DFT results

With PBEsol0, we obtain for Al4As3Sb in Pmm2, no. 25 a calculated energy band gap of 2.22 eV. With PBE0@PBE, we obtain for WMoO6 in P4mm (at 1.5 GPa) a calculated energy band gap of 2.42 eV. Calculations on AlNO4 in P6_3mc, no. 186 with r²SCAN yield a calculated energy band gap of 4.91 eV. With PBE, we obtain for B1 BeTe a calculated energy band gap of 0.00 eV. In the lab, BeTe (zincblende, F-43m) shows a band gap of 2.7 eV.